Crystal; Symmetry; System; Theory; Remark; Result; expt.
MoW3Se3Te5; Pm; -; PBE+D3(BJ); -; mean density of states in a window of roughly ±0.4 eV centred on EF 0.298 states/eV per atom; -
TaVGe4; Pmc21; -1% uniaxial strain along [001]; PBEsol; -; "mean density of states in a window of roughly ±0.4 eV centred on EF 0.574 states/eV per atom; strain energy Es 0.985 meV atom⁻¹; σ_uniaxial (tensile > 0) -1.950 GPa"; -
Al2Ni7Ge2; P-6m2; -; PBE; -; mean density of states in a window of roughly ±0.4 eV centred on EF 0.524 states/eV per atom; -
NbZr2HfO8; P-4m2; -; PBE; doubtful: the average over energy may be far from the value at the Fermi level itself, and can even change the other way; mean density of states in a window of roughly ±0.4 eV centred on EF 0.256 states/eV per atom; -
Ni6Pd3Fe2Mn; Pmm2; +1.6% biaxial strain in the (001) plane; vdW-DF-C09; -; "mean density of states in a window of roughly ±0.4 eV centred on EF 0.823 states/eV per atom; spin polarisation of the electronic states near the Fermi level -42.35 %; largest single-site spin moment (m_max) 3.381 Bohr magnetons"; -
ZrNbSi2O8; I-4m2; -; SCAN; -; mean density of states in a window of roughly ±0.4 eV centred on EF 0.218 states/eV per atom; -
manganese ditelluride (MnTe2); Pa-3; -; revPBE; -; "mean density of states in a window of roughly ±0.4 eV centred on EF 0.760 states/eV per atom; spin polarisation of the electronic states near the Fermi level -71.50 %; largest single-site spin moment (m_max) 1.200 Bohr magnetons"; ordered moment 4.28 μB (for Mn, at 4 K)
BiAgZn2O4; Pmc21; +4.5% biaxial strain in the (001) plane; PBE+D3; -; mean density of states in a window of roughly ±0.4 eV centred on EF 0.335 states/eV per atom; -